Calculated properties

Task: estimate the r2SCAN, corrected for spin-orbit coupling result for rock-salt TaC [Fm-3m].
Answer: energy of formation -0.68 eV per atom
Experimentally, it has a formation enthalpy of -144.1 kJ/mol (298 K).

Q: What does r2SCAN0, Reuss's bound, as under hydrostatic pressure give for Na2Mg(CO3)2 [R-3]?
A: The bulk modulus is 76 GPa.
In experiments on it, the bulk modulus is 71.1 GPa (single crystal, synchrotron single-crystal XRD in a diamond-anvil cell to 13.7 GPa).

Task: estimate the r2SCAN, corrected for spin-orbit coupling result for cubic perovskite IrBaO3.
Answer: energy of formation -1.75 eV per atom

Task: estimate the G₀W₀@HSE06 result for monoclinic Li2WO6Te [#14] (r²SCAN-relaxed geometry).
Answer: calculated band gap 6.09 eV

Q: What does r2SCAN+rVV10 give for wurtz-stannite CdLi2GeS4?
A: The lattice constant a is 7.743 Å, the lattice constant b is 6.807 Å and the lattice constant c is 6.369 Å.
As measured, it has a = 7.737, b = 6.85, c = 6.369 Å (single crystal, 295 K, single-crystal X-ray diffraction, on the paper's own axes).

Q: What does PBE0 give for Nd2Te3 [Pnma] (remark: 4f levels left out)?
A: The calculated least direct gap is 1.00 eV.
Experimentally, Nd2Te3 (Th3P4 type, I-43d) has a band gap of 0.6 eV.

Q: What does r2SCAN0 give for skutterudite Os4LaSb12?
A: The energy of formation is -0.39 eV per atom.

Q: What does vdW-DF2 give for MgO [Fm-3m]?
A: The bulk modulus is 147 GPa.
In the lab, it shows a bulk modulus of 160 GPa (cubic).

Q: What does vdW-DF-cx give for cubic UO2 [#225]?
A: The elastic constant C33 is 392 GPa, the elastic constant C44 is 78.1 GPa and the elastic constant C66 is 78.1 GPa.
In the lab, it shows a C44 of 64.1 GPa (fluorite, single crystal).

Q: What does revPBE give for perovskite CuKF3 [#140]?
A: The volume is 15.5 Å³ per atom.
When CuKF3 (I4/mcm) is measured, the volume is 13.48 Å³/atom (diffraction).

Task: estimate the r2SCAN result for ErVO4 [I41/amd].
Answer: elastic constant C33 328 GPa, elastic constant C44 50.4 GPa and elastic constant C66 21.2 GPa
Measurements on ErVO4 (I41/amd) find a C33 of 313 GPa (Brillouin scattering), a C44 of 50.1 GPa (Brillouin scattering) and a C66 of 17.7 GPa (Brillouin scattering).

Q: What does optB88-vdW give for calcite CaCO3?
A: The bulk modulus is 82 GPa.
As measured, it has a bulk modulus of 73.3 GPa (calcite, single crystal, 298 K, adiabatic).